| formula | symmetry | case | theory | remark | maximum zone-center phonon frequency (no LO-TO splitting) [1/cm] | experimental value |
|---|---|---|---|---|---|---|
| Pb$_2$SnBr$_6$ | R$\bar{3}$m | at 2 GPa | rVV10 | without LO-TO splitting | 165 | - |
| Sr$_2$HgP$_2$ | I4/mmm | - | BLYP | without LO-TO splitting | 316 | - |
| HfPtNiZn | F-43m | - | DFT-r2SCAN | without LO-TO splitting | 167 | - |
| anticotunnite Li$_2$O | - | +1% uniaxial strain along [010], other dimensions held | r2SCAN+D4 | without LO-TO splitting | 686 | unstrained Li2O (antifluorite, Fm-3m): highest zone-centre phonon = 520 cm⁻¹ (powder, Raman spectroscopy) |
| SbOF | P2$_1$ | - | PET-OMat-S+D3(BJ) (machine-learned potential) | without LO-TO splitting | 634 | - |
| Y$_2$PdAg | P4/mmm | +1% biaxial strain in the (110) plane | DFT-r2SCAN | without LO-TO splitting | 168 | - |
| WSSe | R3m | +1.5% biaxial strain in the (0001) plane | BEEF-vdW | without LO-TO splitting | 397 | WSSe (Janus 2H-type monolayer, P3m1): highest zone-centre phonon = 420 cm⁻¹ (monolayer, 298 K, Raman) |
| KTaF6 | R-3 | - | DFT-PBEsol | without LO-TO splitting | 683 | - |